DFT results

Pb replacing Pt in Fe6PtPd (P4/mmm, tetragonal) (1 of 4 replaced) was studied in DFT-PBE, where its ΔE_sub equals 1.95 eV. Zr2AlAsTe2 (P-4m2, tetragonal) was studied in PBE+D3(BJ), where its E_f equals -0.90 eV atom⁻¹. Within PET-MAD-S 1.6+D3(BJ) (machine-learned potential), Na2PdAs2 (Cmcm, orthorhombic) (remark: without LO-TO splitting) is found to have a highest-frequency Γ mode without LO–TO splitting of 283 1/cm. Within DFT-PBE, a neutral Mg monovacancy (6-fold site) in anti-La2O3-type Mg3Sb2 (30-atom supercell) is found to have an average outward movement of the atoms coordinating the defect site of 0.059 Å and a displacement d_max of the most displaced host atom of 0.111 Å. A neutral Mo monovacancy in WMoS2Se2 (P-6m2, hexagonal) (-1.5% biaxial epitaxial strain on (0001) (ordered-phase indexing), 24-atom simulation cell, elemental phases as reference) was studied in PBE+D3(BJ), where its ΔEf equals 4.91 eV. The (11-20) surface of MgCdZn2S4 (P3m1) (7.8 Å film) was studied in PBE+D3(BJ), where its ionization energy equals 6.18 eV. Within revPBE+D3(BJ), the (10-10) facet of InN (slab thickness = 6.2 Å) is found to have a calculated band gap of 0.82 eV. Experiment gives bulk InN (P63mc) a band gap of 0.7 eV (approximate). Si substituting for In in GaInN2 (R-3m) (1 in 7) was studied in DFT-PBE, where its calculated largest energy gap near the Fermi level equals 0.490 eV and its calculated HOMO-LUMO gap equals 0.000 eV. When In0.5Ga0.5N (alloy, wurtzite, P63mc) is measured, the band gap is 1.75 eV (film, 295 K, optical absorption). Within DFT-HSE06, BiSbSeTe2 (P-1, triclinic) is found to have a calculated largest energy gap near the Fermi level of 0.543 eV and a calculated HOMO-LUMO gap of 0.543 eV. Within DFT-r2SCAN, the (110) surface of H4NBr (P-43m) (8.4 Å film) is found to have a γ_surf of 0.21 J/m2. A neutral Rb-on-Cs antisite in CsRbH2 (R-3m, rhombohedral) (28-atom simulation cell, with respect to the elemental phases) was studied in DFT-PBE, where its ΔEf equals 0.01 eV. A 2D form of α-SnO (P4/nmm, tetragonal) (2 monolayers) was studied in PBEsol+D3(BJ), where its ionization energy equals 4.58 eV. When SnO (P4/nmm) is measured, the ionisation energy is 4.65 eV (film, p-type, measured in air, photoelectron spectroscopy in air).